Calculated properties

compound, space group, functional, volume [Å³ per atom], measured
CaNaC2N, "Cm, monoclinic", r²SCAN, 13.6, -
TaFeMn2O6, "R3, rhombohedral", r²SCAN, 11.1, -
Al6ZnTi3, "Cmmm, orthorhombic", r²SCAN, 15.4, -
Lu4B2O9, P21/c, PBE0, 11.4, -
UO2(O2)·4H2O, "C2/c, monoclinic", r2SCAN+rVV10, 9.4, volume 9.79 Å³/atom (diffraction)
La2CsBr4Cl, "P4/mbm, tetragonal", HSE06+D3, 31.8, -
VLiCl3, "P-31m, trigonal", r2SCAN+U, 20.3, -
FeZn2O3, "P21, monoclinic", r2SCAN+U, 12.0, -
Cs3SbS3, "P213, cubic", r2SCAN+rVV10, 38.1, -
NpNaCsS3, "Cmcm, orthorhombic", r²SCAN, 29.4, -
In2AgLiSe4, "I-4, tetragonal", r2SCAN+rVV10, 26.7, -
Ag3Te4Cl, "R3m, rhombohedral", r2SCAN+rVV10, 31.9, -
ZnTaTi2C2, "P63/mmc, hexagonal", r²SCAN, 12.9, -
NbRh2RbO6, "P6322, hexagonal", r2SCAN+rVV10, 15.9, -
CuCaBa, "P63/mmc, hexagonal", r²SCAN, 37.9, -
Ti4Rh, I4/m, GGA-PBE, 16.1, -
TiCoO3, "R-3, rhombohedral", GGA-PBE, 10.4, volume 10.31 Å³/atom (diffraction)
LuTi2Se4, C2/m, r²SCAN, 22.2, -
Ac2ZnNa2S5, "P3m1, trigonal", r2SCAN+rVV10, 25.6, -
Be7Ni11P2, "C2/m, monoclinic", r²SCAN, 9.3, -
Al3Cu2NiHf3, "P-62m, hexagonal", r²SCAN, 15.8, -
ScCu3S3, "C2/m, monoclinic", r²SCAN, 17.1, -
YbAuIn2, Cmcm, GGA-PBE, 24.1, volume 23.16 Å³/atom (diffraction)
Ti2Zr3Ba2O9, "P4/mmm, tetragonal", r²SCAN, 14.1, -
Cr2Mn3O6, "C2/m, monoclinic", r2SCAN+U, 10.8, -
Be2Li10O7, "C2, monoclinic", GGA-PBE, 8.3, -
Ni2Sn, Fd-3m, r²SCAN, 13.7, -
NaCaBi, F-43m, r²SCAN, 34.8, -
cervantite (SbO2), -, r²SCAN, 13.0, volume 12.83 Å³/atom (diffraction)
MnCaSrP2, "Cc, monoclinic", r²SCAN, 23.8, -
Al3CdNi2Sc3, "P-6, hexagonal", r²SCAN, 17.0, -
FePd3B, Pnma, r²SCAN, 13.5, -